Simulation summary

Ti2Ni (I4/mcm), (101) face, 13.2 Å thick layer | HSE06 | calculated VBM–CBM gap: 0.0 eV
MgBe2S3 (Cc), (010) face, 5.5 Å thick layer | HSE06 | calculated VBM–CBM gap: 3.9 eV
dinickel boride (I4/mcm) | HSE06 | calculated VBM–CBM gap: 0.0 eV; vs experiment: band gap 0 eV (metallic, no gap)
KTaN2 (I-42d), (110) surface, 8.2 Å film | r²SCAN | calculated VBM–CBM gap: 1.2 eV; vs experiment: bulk KTaN2 (Pbca): band gap 2.5 eV (powder, diffuse reflectance)
Ca3Al2Si2 (Immm), (010) face, 11.1 Å thick layer | BLYP | calculated VBM–CBM gap: 0.0 eV
SrTl2O2 (R-3m), sheet, 2 layers | LDA | calculated VBM–CBM gap: 1.9 eV
Hf2MoTi2S5Se5 (Cm) | HSE06 | calculated VBM–CBM gap: 0.0 eV
NbSn2PtTe7Se (Pm) | SCAN+rVV10 | calculated VBM–CBM gap: 0.0 eV
TiVSn (I4/mmm), (001) surface, 14.3 Å film | HSE06 | calculated VBM–CBM gap: 0.0 eV
V2MoO6 (P42/mnm), (101) face, 8.1 Å thick layer | PBEsol (remark: doubtful: the gap is so narrow that the bands may be crossed or inverted) | calculated VBM–CBM gap: 0.1 eV
V2Pd2C (R-3m), (10-11) face, 9.8 Å thick layer | HSE12s | calculated VBM–CBM gap: 0.0 eV
KVSe2 (P63/mmc) | HSE06 | calculated VBM–CBM gap: 0.4 eV
Ag2HgSiS4 (Pmn21) | HSE12s | calculated VBM–CBM gap: 1.8 eV
Zn2SnSiN4 (Pmn21), (010) face, 11.2 Å thick layer | HSE06 | calculated VBM–CBM gap: 2.5 eV
CsCl-type ScAu | HSE06 | calculated VBM–CBM gap: 0.0 eV; vs experiment: band gap 0 eV (CsCl type, a metal, no gap)
CaMgGa3 (I-4m2), (100) face, 6.3 Å thick layer | AM05 | calculated VBM–CBM gap: 0.0 eV
LaZnPS (R-3m) | HISS | calculated VBM–CBM gap: 1.2 eV
Nb8Ni (I4/mmm) | PBEsol | calculated VBM–CBM gap: 0.0 eV
PtPd2Ge4 (R-3m), (11-20) face, 9.8 Å thick layer | r²SCAN | calculated VBM–CBM gap: 0.0 eV
MgZn3SeTe3 (Cm), (010) face, 4.3 Å thick layer | HISS | calculated VBM–CBM gap: 3.9 eV
YScN2 (R-3m), (10-10) face, 4.8 Å thick layer | r2SCAN+SOC | calculated VBM–CBM gap: 0.0 eV
BaCa (P4/nmm), (100) face, 9.3 Å thick layer | HSE12s | calculated VBM–CBM gap: 0.0 eV
Ba2SrMg (P4mm), (110) surface, 12.0 Å film | HSE06 | calculated VBM–CBM gap: 0.0 eV
Hf2Zn3 (Cmcm), (001) face, 6.3 Å thick layer | LDA | calculated VBM–CBM gap: 0.0 eV